B3PW91 run on Ag2ZnAlF7 (Imma, #74), mercury atom occupying a silver lattice site (Hg_Ag) (8-fold site), 1 of 8 replaced finished: computed ε(lowest unoccupied) − ε(highest occupied) = 1.410 eV, total spin moment per cell = 0.986 μ_B, largest atomic spin magnetic moment = 0.507 μ_B
WC run on ordered Mg0.2Zn0.8Pt (P4/mmm, #123), (110) surface, d_slab = 8.1 Å (remark: doubtful: it includes the strain energy of another functional's geometry) finished: surface energy = 2.04 J/m^2
r2SCAN run on Hg2ZnTe3 (Cc, #9) finished: ΔHf = -0.31 eV per atom
r2SCAN run on LaY3As4 (Cmmm) finished: length of lattice vector a = 8.377 angstrom, lattice constant b = 11.84 angstrom, unit cell dimension c = 4.189 angstrom
r2SCAN run on AgPbAsS3 (P21/c, #14), iodine atom occupying a sulfur lattice site (I_S) (3-fold site), 1 of 12 replaced finished: substitution energy E_sub = 0.70 eV
PBEsol+DMFT run on rhombohedral Y2Fe17N3, neutral missing iron atom (V_Fe) (site 3 of 4), 44-atom host supercell finished: long-time d-shell moment in the paramagnet (maximum over sites) = 2.246 μ_B, instantaneous d-shell moment (maximum over sites) = 2.605 μ_B
HISS run on Hf2NbGa (P4/mmm, #123), (110) surface, d_slab = 9.7 Å finished: density of states within about 0.2 eV of the Fermi energy = 0.927 states/eV per atom
PBEsol run on CaLaAuZn (F-43m, #216), (110) surface, d_slab = 5.2 Å finished: density of states within about 0.2 eV of the Fermi energy = 0.956 states/eV per atom
v2-sregTM run on VPtGa (I4mm, #107), (110) surface, d_slab = 9.8 Å finished: density of states within about 0.2 eV of the Fermi energy = 0.713 states/eV per atom
HSE06 run on Ba2PtAl (R3m, #160), (11-20) surface, d_slab = 4.4 Å (remark: doubtful: it includes the strain energy of another functional's geometry) finished: surface energy = 0.41 J/m^2
PBEsol run on MgLaNi2Si2 (P-3m1), (11-20) surface, 8.2 Å film finished: surface energy = 1.46 J/m^2
r2SCAN+rVV10 run on ZrTiSnS6, Br substituting for S (site 1 of 2) in a sheet, 1 in 24 finished: workfunction = 5.80 eV
LDA run on Al4Si (I4/m), (100) surface, 12.5 Å film finished: density of states within about 0.2 eV of the Fermi energy = 0.397 states/eV per atom
PBEsol+SOC run on Pu2Ni2Sn (P4/mbm, #127) (remark: not the ground state) finished: net magnetic moment μ = 1.83 μ_B/atom
r2SCAN run on D022 vanadium trialuminide, cobalt atom occupying a vanadium lattice site (Co_V), 1 of 9 replaced finished: density of states within about 0.4 eV of the Fermi energy = 0.277 states/eV per atom
HSEsol run on LuFe4Al8 (I4/mmm), neutral Fe vacancy, 26-atom cell finished: density of states within about 0.4 eV of the Fermi energy = 0.315 states/eV per atom, spin polarisation of the electronic states near the Fermi level = -26.69 %, total spin moment per cell = 15.63 μ_B, largest atomic spin magnetic moment = 2.637 μ_B
BLYP run on Ti2MoAu (P4/mmm, #123), (110) surface, d_slab = 11.3 Å finished: density of states within about 0.2 eV of the Fermi energy = 0.973 states/eV per atom
HSE06 run on PbO2 (lead dioxide) (Pnma, #62), (100) surface, d_slab = 8.1 Å finished: computed minimum direct band gap = 1.054 eV
optB86b-vdW run on Tc2P3, (100) thin film, ~10 Å thick, outermost P replaced by Sb finished: computed VBM–CBM gap = 0.00 eV
HSE06 run on GaAl2PSb2 (Cm, #8) finished: computed minimum direct band gap = 1.497 eV, directional harmonic mean hole mass ⟨1/mh*⟩⁻¹ = 0.205 m_e
r2SCAN+SOC run on WP2 (Cmc21) finished: density of states within about 0.4 eV of the Fermi energy = 0.169 states/eV per atom
rev-vdW-DF2 run on Sb2SeTe2 (C2/m, #12), free-standing 2D crystal, 1 ML finished: computed minimum direct band gap = 0.896 eV [experiment: bulk Sb2SeTe2 (alloy, R-3m): band gap = 0.24 eV (300 K, infrared transmission)]
PBEsol run on ScCu9Ga2 (R-3m) finished: density of states within about 0.4 eV of the Fermi energy = 0.478 states/eV per atom
r2SCAN run on PbSnSeTe (Pmm2) finished: length of lattice vector a = 4.417 angstrom, lattice constant b = 6.312 angstrom, unit cell dimension c = 9.023 angstrom
HSE06 run on Hf4ZnGa (P4/mcc, #124), thallium atom occupying a gallium lattice site (Tl_Ga), 1 of 4 replaced finished: density of states within about 0.4 eV of the Fermi energy = 0.734 states/eV per atom
HSE03 run on Ir (iridium) finished: density of states within about 0.2 eV of the Fermi energy = 0.769 states/eV per atom, mean carrier speed at the Fermi energy = 9.100 10⁵ m/s
r2SCAN run on PdAg5Sn2 (P3m1, #156), lithium atom occupying a silver lattice site (Li_Ag) (site 3 of 5), dopant: Li, 20% finished: length of lattice vector a = 3.107 angstrom, unit cell dimension c = 18.05 angstrom, average distance from the dopant site to its 12 nearest neighbors = 2.993 angstrom, lattice volume change on a per-atom basis = -1.107 %
GAM run on V2O5 (vanadium pentoxide) (P-1, #2), calcium atom occupying a vanadium lattice site (Ca_V) (5-fold site), 1 of 8 replaced finished: total spin moment per cell = 1 μ_B, largest atomic spin magnetic moment = 1.068 μ_B
PBEsol run on Y2ScIrGa3SnGe (Pm, #6) finished: longitudinal sound velocity vl (polycrystalline) = 4.780 km/s, vt (polycrystal) = 2.797 km/s, Debye characteristic temperature from elastic data = 343.6 K
HSE06 run on RuPdAs (F-43m, #216) finished: Hill-averaged Poisson ratio = 0.334, longitudinal sound velocity vl (polycrystalline) = 5.515 km/s, vt (polycrystal) = 2.755 km/s, Debye characteristic temperature from elastic data = 368.9 K
HSE06 run on Fe5Sn (P-3m1, #164), neutral missing iron atom (V_Fe) (next to 11 Fe and 3 Sn), 36-atom host supercell, Sn-rich regime (remark: doubtful: it includes the strain energy of another functional's geometry) finished: energy of formation = 0.81 eV
r2SCAN+rVV10 run on Sc2S3 (scandium(III) sulfide) (R-3c, #167), (10-10) surface, d_slab = 3.7 Å finished: VBM depth below vacuum = 6.67 eV